According to vdW-DF2, 6H-ZnSe (space group P63mc) (started as P63mc) has a theoretical band gap of 0.84 eV. In experiments on ZnSe (F-43m), the band gap is 2.58 eV (298 K).
At the PBE0@PBE level, the tin oxide SnO2 (space group P6_222, #180) shows a theoretical band gap of 4.42 eV. Measurements on SnO2 (P42/mnm) find a band gap of 3.5 eV (n-type electrode).
According to hybrid DFT (HSE06), the gallium aluminum nitride Ga3Al2N5 (space group R3m, #160) has a theoretical band gap of 3.64 eV. Measurements on Al0.4Ga0.6N (alloy, wurtzite, P63mc) find a band gap of 4.22 eV (film, 295 K, optical transmission).
According to DFT (r2SCAN), TaMoCo3Ni3 intermetallic (space group Pm, #6) (-2.25% biaxial strain parallel to (001)) has a theoretical band gap of 0.00 eV.
At the HSE06@PBE level, alpha-GeTe (space group R3m, #160) (-0.8% biaxial strain parallel to (11-20)) shows a theoretical band gap of 0.51 eV. As measured, unstrained GeTe (R3m) has an optical gap of 0.8 eV (crystalline, approximate absorption edge, probably Burstein-shifted above the true gap).
According to DFT (r2SCAN), the gallium aluminum oxide GaAlO3 (space group R3c, #161) (+1% biaxial strain parallel to (0001)) has a theoretical band gap of 4.80 eV. Experimentally, GaAlO3 (alloy, R-3c) has a band gap of 6.45 eV (film, XPS energy-loss onset).
According to PBEsol+D3(BJ), tetragonal GeO2 (pressure: 6 GPa) has a theoretical band gap of 1.86 eV. Experiment gives GeO2 (rutile, P42/mnm) at ambient pressure a band gap of 4.6 eV (single crystal, spectroscopic ellipsometry).
According to DFT (PBEsol), TaMnFe intermetallic (space group Amm2, #38) (-2% uniaxial strain parallel to [100]) has a theoretical band gap of 0.00 eV.